Computed values

Q: What does r²SCAN+U give for K2MnV4O12 in P21/c?
A: The bulk modulus B_0 is 32 GPa.

In experiments on Sb2Te3 (R-3m), the band gap is 0.28 eV.
Task: estimate the r²SCAN+rVV10 result for rhombohedral Sb2Te3 in R-3m (remark: without spin-orbit coupling).
Answer: theoretical bandgap energy 0.3 eV